Computed values

Formula  Symmetry  Method  Remark  Calculated band gap E<sub>g</sub> [eV]  expt.
SnOsS  Pmn21  hybrid DFT (HSE06)  -  1.1  -
cubic perovskite strontium germanate  -  DD-r2SCANH with spin-orbit coupling  -  3.1  band gap 2.7 eV (cubic perovskite)
Tl<sub>2</sub>ThCl<sub>6</sub>  P-3m1  r2SCAN+rVV10  -  4.6  -
CsCl-type CoBe  -  DFT-PBEsol  -  0.0  -
Tl2MoO4  C2/m  hybrid DFT (HSE06)  -  4.2  -
Cs<sub>2</sub>SnGeBr<sub>6</sub>  Cm  hybrid DFT (HSE06)  -  0.9  Cs2SnGeBr6 (alloy, Pm-3m): band gap 1.9 eV (diffuse reflectance)
RbCuO  I4/mmm  hybrid DFT (HSE06)  -  2.8  -
Tl<sub>3</sub>InCl<sub>4</sub>  P4mm  G0W0 with spin-orbit coupling  -  2.6  -
CaAg<sub>4</sub>Sb<sub>2</sub>  R-3m  DFT (r2SCAN)  -  0.0  -
K2S2O7  C2/c  hybrid DFT (HSE06)  -  7.5  -
KBr2(ClO2)  C2  DFT (r2SCAN)  -  1.4  -
Rb<sub>6</sub>HgS<sub>4</sub>  P6<sub>3</sub>mc  hybrid DFT (HSE06)  -  2.5  -
Hg3Cl2  C2/m  hybrid DFT (HSE06)  -  2.0  -
HgInSb  P63/mmc  r2SCAN+rVV10  -  0.0  -
Ca<sub>3</sub>Cd(TeO<sub>3</sub>)<sub>4</sub>  P-1  DFT (r2SCAN)  -  3.7  -
indium telluride chloride  P3m1  HSE06+D3  -  2.5  -
Nd<sub>2</sub>TiO<sub>2</sub>Se<sub>3</sub>  C222<sub>1</sub>  DFT (r2SCAN)  4f levels left out  0.6  -
CsHI<sub>2</sub>  I4/mcm  rev-vdW-DF2  -  3.7  -
KSnAs<sub>3</sub>O<sub>6</sub>  R3  G0W0 with spin-orbit coupling  -  5.9  -
Mg<sub>3</sub>ScPS<sub>3</sub>  P4/mmm  hybrid DFT (HSE06)  -  0.3  -
Mg<sub>3</sub>CuAl<sub>3</sub>Si<sub>2</sub>  P3m1  DFT (r2SCAN)  -  0.0  -
CaYPS  P4/mmm  hybrid DFT (HSE06)  -  0.5  -
SrMg<sub>4</sub>Sb<sub>2</sub>Te<sub>2</sub>  R-3m  optB86b-vdW  -  1.0  -
SrBi<sub>2</sub>S<sub>4</sub>  R-3m  hybrid DFT (HSE06)  -  1.8  -
Cs<sub>2</sub>Pb<sub>3</sub>  R-3  r2SCAN+rVV10  -  0.0  -
BaSn<sub>2</sub>S<sub>5</sub>  Fd-3m  hybrid DFT (HSE06)  -  2.9  BaSn2S5 (orthorhombic): band gap 2.35 eV (single crystal, approximate value)
lead monoxide  P4/nmm  hybrid DFT (HSE06)  -  2.6  band gap 1.9 eV (tetragonal alpha-PbO, optical measurement)
potassium diiodoargentate  Pnma  hybrid DFT (HSE06)  -  3.3  -
CuGaAl  F-43m  DFT (r2SCAN)  -  0.0  -
dilead oxycarbonate  P2<sub>1</sub>2<sub>1</sub>2<sub>1</sub>  hybrid DFT (HSE06)  -  4.5  -
NaLiTe2O6  R3  G0W0 with spin-orbit coupling  -  2.8  -
MgZnMo<sub>2</sub>O<sub>8</sub>  C2/m  hybrid DFT (HSE06)  -  5.0  -